At the HSEsol level, Cd4P2I3 (Pbca) shows a calculated least direct gap of 2.37 eV.
According to HSE06, KAsSe2 (Cc) (geometry from r2SCAN plus rVV10 nonlocal correlation) has a calculated band gap of 2.3 eV.
As measured, Ti4O7 (P-1) has a = 5.593 Å (X-ray diffraction, on the paper's own axes). At the HSE06+D3 level, Ti4O7 (P-1) shows a lattice constant a of 5.549 Å, a lattice constant b of 6.908 Å, a lattice constant c of 7.029 Å, a cell angle α of 64.36 degrees, a cell angle β of 71.38 degrees and a cell angle γ of 75.50 degrees.
Experiment gives CaZn2P2 (P-3m1) a = 4.038, c = 6.836 Å (trigonal P-3m1 Zintl phase, powder X-ray diffraction refinement). According to GGA-PBEsol, CaZn2P2 (P-3m1) has a lattice constant a of 3.984 Å and a lattice constant c of 6.719 Å.
At the vdW-DF2 level, SrCd2Sb2 (P-3m1) shows a formation energy of -0.5 eV per atom.
Measurements on NbS2Cl2 (C2/m) find a volume of 21.90 Å³/atom (diffraction). According to revPBE, NbS2Cl2 (C2/m) (remark: it relaxed far from the starting structure) has a volume of 33 Å³ per atom.
In experiments on AgBiP2Se6 (R-3), the band gap is 1.44 eV (single crystal, optical transmission). At the G0W0 and the Wannier-Mott model, for the lowest exciton, which may be dark or indirect level, AgBiP2Se6 (R-3) (geometry from r2SCAN plus rVV10 nonlocal correlation) (remark: with the binding by the Wannier–Mott model) shows a calculated optical gap of 2.18 eV.
At the vdW-DF-cx level, MAX-phase Ti2GeC shows a volume of 13 Å³ per atom.
At the AM05 level, half-Heusler HfCoSb (F-43m) shows a formation energy of -0.7 eV per atom.
As measured, Ba2NiWO6 (Fm-3m) has an ordered moment of 2.3 μB (perovskite, for Ni, neutron diffraction). According to vdW-DF2, Ba2NiWO6 (Fm-3m) has a spin moment of Ni of 1.57 μB.
According to r²SCAN, Ni2SiO4 spinel has a cohesive energy of 5.56 eV per atom.
At the optB86b-vdW level, CaFe2O4-type SrIn2O4 shows a formation energy of -2.2 eV per atom.